Computed values

* FeBSi in C2/m, No. 12: DFT-PBEsol cell parameter a 7.079 Å, b-axis length 3.122 Å, c 5.671 Å, mass density 5.288 g/cm^3, mean nearest-neighbor separation 1.976 Å, conventional unit-cell parameter β 108.3 degrees
* ScAgS2 in P3m1, No. 156: DFT-HSE06 cell parameter a 3.784 Å, c 6.779 Å, mass density 4.287 g/cm^3, mean nearest-neighbor separation 2.518 Å
* Mg2PbBe2Te5 in R3m, No. 160: DFT-HSE06 calculated minimum direct band gap 1.785 eV
* Ag7Cu in Fm-3m, No. 225: N12-SX average volume per atom 16.9 A^3/atom
* C5H4N2Se2 in P21/m, No. 11, +2% biaxial strain in the (010) plane: rVV10 (remark: doubtful: the cells may be in different spin or electronic states, so their differences needn't come from the stated change) E_strained − E_unstrained 1.792 meV atom⁻¹, average of the two in-plane principal stresses (tension taken as positive) 0.982 GPa
* TlVF6 in R-3, No. 148: DFT-r2SCAN average volume per atom 15.9 A^3/atom
* chalcopyrite ZnGeP2 in I-42d: PET-OMAD-S (machine-learned potential) average volume per atom 19.7 A^3/atom; vs experimental value: volume = 20.05 Å³/atom (diffraction)
* Mo3Se2S2Te2 in Cm, No. 8, at 4.5 GPa: DFT-HSE06 calculated minimum direct band gap 1.478 eV, reciprocal of the direction-averaged inverse hole effective mass 0.749 m₀
* URhSi5 in P4/mmm: PET-OMat-S (machine-learned potential) formation energy -0.28 eV/atom
* CaBi2GeO6 in R3: DFT-PBEsol (remark: doubtful) conduction-band effective mass 0.92 m₀
* Ga4NAs3 in P3m1, No. 156: DFT-r2SCAN calculated bandgap energy 0.00 eV
* Na2CN2 in C2/m, No. 12: DFT-HSE06 calculated bandgap energy 4.24 eV
* CoIr2Ni3Si6 in P4mm: vdW-DF2 average volume per atom 13.6 A^3/atom
* Ta3V4 in I4/mmm: PET-OMat-S (machine-learned potential) formation energy 0.03 eV/atom
* β-oxygen (O), at 1.5 GPa: HSE06+D3 (remark: doubtful: the pseudopotential, basis or grid may have caused an error) cell parameter a 3.201 Å, c 10.65 Å, mass density 1.687 g/cm^3, volume change -17.62 %; vs experimental value: O2 (β, R-3m) at ambient pressure: a = 3.307, c = 11.256 Å (38 K), density = 1.495 g/cm³ (crystallographic)
* MnIrCoSn in F-43m, +1% uniaxial strain along [110]: DFT-r2SCAN net magnetization 1.27 Bohr magnetons per atom